Simulation summary

Ra2Cd(PO4)(P2O7) (space group Imm2); r²SCAN; average volume per atom: 15 Å³/atom
YHf3Pd12 (space group P4/mmm); r²SCAN; average volume per atom: 16 Å³/atom
Gd2Rh5B4 (space group Fmmm); r²SCAN; average volume per atom: 14 Å³/atom
Ba2TeSe4 (space group P21/m); r²SCAN+rVV10; average volume per atom: 32 Å³/atom
K3Pr2AcO6 (space group C2/m); r²SCAN; average volume per atom: 19 Å³/atom
CaCo2(PO4)2 (space group C2/c); r²SCAN+U; average volume per atom: 12 Å³/atom
BBO (space group Imma); r²SCAN; average volume per atom: 11 Å³/atom [observed: BaB2O4 (R3c): volume 13.87 Å³/atom (298 K, diffraction)]
Ba4GeSI2 (space group P2/m); r²SCAN+rVV10; average volume per atom: 40 Å³/atom
Ti4Ru3Ga (space group P4/mmm); r²SCAN; average volume per atom: 15 Å³/atom
Cr3O8 (space group Pnnm); r²SCAN+U; average volume per atom: 14 Å³/atom
HfNbMo (space group Imma); r²SCAN; average volume per atom: 19 Å³/atom
KCoMnS3 (space group P21/m); r²SCAN; average volume per atom: 22 Å³/atom
Na2HBO2 (space group Cmcm); r²SCAN; average volume per atom: 11 Å³/atom
ScCo6Sn6 (space group P6/mmm); r²SCAN; average volume per atom: 16 Å³/atom
MgIn12Bi6 (space group R-3m); r²SCAN+rVV10; average volume per atom: 28 Å³/atom
LaAgIn6 (space group P4/mmm); r²SCAN; average volume per atom: 26 Å³/atom
C2H9N4O4PS (space group P-1); r²SCAN+rVV10; average volume per atom: 10 Å³/atom [observed: volume 10.34 Å³/atom (295 K, diffraction)]
WO(P2O7) (space group P21/c); r²SCAN; average volume per atom: 15 Å³/atom
SrCa3Ag (space group Cm); r²SCAN; average volume per atom: 38 Å³/atom
FeInCr2O8 (space group C2/m); r²SCAN+U; average volume per atom: 13 Å³/atom
Y3Pt7Ge2 (space group Cmmm); r²SCAN; average volume per atom: 19 Å³/atom
cubic Li3Bi (space group Fm-3m); r²SCAN; average volume per atom: 19 Å³/atom
Y3Rh2PdSn3 (space group P-62m); r²SCAN; average volume per atom: 21 Å³/atom
C17H12BrF5N2 (space group P1); r²SCAN+rVV10; average volume per atom: 10 Å³/atom [observed: volume 11.10 Å³/atom (293 K, diffraction)]